Calculated properties

## scandium indium gallium oxide Sc2InGaO6 (R3), ε_[11-20] = -2.25%, uniaxial
GGA-PBE results
calculated electronic band gap: 3.2 eV

## Pt3Pd intermetallic (Cmmm)
r²SCAN results
calculated electronic band gap: 0.0 eV

## AgReS4 (I41/amd)
HSE06@PBE results
calculated electronic band gap: 2.0 eV

## ordered Mg0.25Zn0.75O (Cm), biaxially strained by +4.5% in the (001) plane
r²SCAN results
calculated electronic band gap: 1.5 eV
experiment: Mg0.25Zn0.75O (alloy, wurtzite, P63mc): band gap 3.8 eV (film, 300 K, optical absorption)

## B2InP3 (R3), +2% (11-20) biaxial strain, out-of-plane dimension fixed
PBE+D3 results
calculated electronic band gap: 0.4 eV

## α-CsSnI3 (Pm-3m)
HSE06@PBE results
calculated electronic band gap: 0.8 eV

## cotunnite (Cl2Pb) (Pnma), biaxially strained by +1.2% in the (010) plane
HSE06@PBE results
calculated electronic band gap: 4.8 eV
experiment: Cl2Pb (Pnma): band gap 4.86 eV (probably a direct gap, at an unstated temperature, from optical spectra, on microcrystals embedded in NaCl)

## ordered Ge0.75Si0.25 (P-3m1)
PW91 results
remark: doubtful: so small a gap may close between the k-points
calculated electronic band gap: 0.0 eV